Computed values

TaI5 in P-1 by DFT-HSE06 → computed least direct gap 1.84 eV
CaSnGeO5 in C2/c by r²SCANh → computed least direct gap 4.41 eV, computed band gap with spin-orbit coupling 4.42 eV, density 5.06 g/cm³, energy above competing phases -17 meV/atom
Th2BrCl7 in P1 by DFT-HSE06 → computed least direct gap 5.14 eV
Na4FeI6F in F-43m by r²SCAN+U → computed least direct gap 1.07 eV
ramsdellite TiO2 in Pnma by r²SCANh → computed least direct gap 3.97 eV, density 3.93 g/cm³, energy above competing phases 61 meV/atom [observed: density = 3.87 g/cm³ (TiO2-R (ramsdellite)); TiO2 (anatase, I41/amd): smallest direct gap = 3.98 eV (experiment quoted from earlier work)]
LiTaO3 in R-3c by DFT-HSE06 → computed least direct gap 4.89 eV, density 7.41 g/cm³, energy above competing phases 15 meV/atom [observed: LiTaO3 (R3c): smallest direct gap = 4.9 eV (298 K), density = 7.43 g/cm³]
K2Mn3S4 in Ibam by DFT-r2SCAN → computed least direct gap 2.28 eV
YCuZn2Te4 in R3m by DFT-HSE06 → computed least direct gap 1.80 eV
cubic potassium magnesium trichloride by r²SCAN0 → computed least direct gap 7.66 eV, density 2.32 g/cm³, energy above competing phases 21 meV/atom [observed: KMgCl3 (phase not stated): density = 2.2 g/cm³]
Rb2(OH)Br in P21/m by DFT-HSE06 → computed least direct gap 5.07 eV
MgGa2Te4 in I-42m by r²SCAN+rVV10 → computed least direct gap 0.96 eV
BaPb2Cl6 in Pnma by HSEsol → computed least direct gap 4.99 eV, density 5.31 g/cm³, energy above competing phases 13 meV/atom
cesium fluoborate in I-42m by DFT-HSE06 → computed least direct gap 9.56 eV
LiV2O5 in Cmc21 by r²SCAN+U → computed least direct gap 0.75 eV
Cs2MnSnCl6 in Fm-3m by DFT-r2SCAN → computed least direct gap 2.76 eV
epsilon-iron monosilicide in P213 by DFT-PBE → computed least direct gap 0.18 eV [observed: smallest direct gap = 0.07 eV (cubic FeSi (B20), single crystal, 7 K, spectroscopic ellipsometry)]
Ba2H3Cl in P-3m1 by DFT-HSE06 → computed least direct gap 3.53 eV
nickel(II) tellurite in R-3 by r²SCAN+rVV10 → computed least direct gap 2.22 eV
Li3BiO3 in R-3 by HSEsol → computed least direct gap 4.03 eV, computed band gap with spin-orbit coupling 3.71 eV, density 5.05 g/cm³, energy above competing phases 132 meV/atom
Na2PbHfSi2O8 in P-3m1 by DFT-HSE06 → computed least direct gap 5.42 eV, density 5.73 g/cm³, energy above competing phases 62 meV/atom
SrZn2N2 in Pnma by DFT-r2SCAN → computed least direct gap 0.95 eV [observed: SrZn2N2 (P-3m1): band gap = 1.6 eV (powder)]
MnF3 in I4/m by r²SCAN+U → computed least direct gap 0.36 eV
rubidium fluoroborate in R3m by DFT-HSE06 → computed least direct gap 10.32 eV
zinc-blende CdTe in F-43m by DFT-HSE06 → computed least direct gap 1.49 eV, density 5.61 g/cm³ [observed: band gap = 1.56 eV (bulk), density = 5.86 g/cm³ (cubic)]
Cd2CoO4 in Fddd by r²SCAN+U → computed least direct gap 1.41 eV
Rb3LiBe4As4 in Cm by DFT-HSE06 → computed least direct gap 2.29 eV
cubic elpasolite Cs2NaLaBr6 in Fm-3m by DFT-HSE06 → computed least direct gap 5.53 eV, density 3.77 g/cm³, energy above competing phases 12 meV/atom [observed: Cs2NaLaBr6 (elpasolite): density = 3.93 g/cm³ (single crystal, Ce-doped)]
Cs3YBr6 in P21/c by DFT-HSE06 → computed least direct gap 5.84 eV
Cs2PdCl6 in Fm-3m by HSEsol → computed least direct gap 2.73 eV, density 3.63 g/cm³
Si2(CN2)N2 in P42/m by DFT-HSE06 → computed least direct gap 5.57 eV
LuMgV2O6 in P1 by DFT-HSE06 → computed least direct gap 2.11 eV, density 6.21 g/cm³
CaZnF4 in I41/a by DFT-r2SCAN → computed least direct gap 6.05 eV